DFT results

| Crystal | Symmetry | Theory | Remark | Result | measured |
|---|---|---|---|---|---|
| iridium platinum phosphide (IrPtP) | F-43m | r²SCAN+rVV10 | - | formation energy -0.3 eV per atom | - |
| rubidium bromide (RbBr3) | R-3m | r²SCAN with spin-orbit coupling | - | band gap with spin-orbit coupling in r2SCAN 2.10 eV | - |
| β-AgI | P63mc | r2SCAN | - | density 5.48 g/cm³; energy above competing phases -82 meV/atom; cohesive energy 2.37 eV/atom | density 5.67 g/cm³ (β, wurtzite); AgI (phase not stated): cohesive energy 109 kcal/mol |
| PrPd2Si2 | I4/mmm | r2SCAN | - | bulk modulus 134 GPa | - |
| intermetallic FeRh2Zn | Fm-3m | r2SCAN | - | largest atomic moment 3.38 μB; magnetisation 0.97 T; size of the spin polarisation at Fermi level 18 %; lead of parallel spins over the best other order 68 meV per magnetic atom | - |
| bismuth chloride (BiCl3) | R32 | r²SCAN+D4 | - | formation energy -1.2 eV per atom | BiCl3 (phase not stated): formation enthalpy -379.1 kJ/mol (298 K) |
| ZrNBr | Pmmn | rev-vdW-DF2 | - | magnetic moment 0.0 μB per atom | - |
| TeSeO4 | Ima2 | r2SCAN | - | volume 16 Å³ per atom | TeSeO4 (P1): volume 15.14 Å³/atom (diffraction) |
| zinc hafnium fluoride (ZnHfF6) | R-3 | r2SCAN | - | electronic permittivity 2.20; lowest optical vibration at Γ 90 cm⁻¹; highest vibration at Γ, with the longitudinal shift 651 cm⁻¹ | - |
| ytterbium aluminum nitride (Yb3AlN) | Pm-3m | r2SCAN | the magnetic order is undecided | largest atomic moment 0.44 μB; magnetisation 0.00 T; size of the spin polarisation at Fermi level 0.0 %; lead of parallel spins over the best other order -3 meV per magnetic atom | - |
| Na2Ge2Se5 | Cmcm | HSE06 | - | calculated least direct gap 2.66 eV | - |
| strontium calcium cadmium arsenide (SrCaCdAs2) | Cmc21 | HSE06 | - | volume 27 Å³ per atom | - |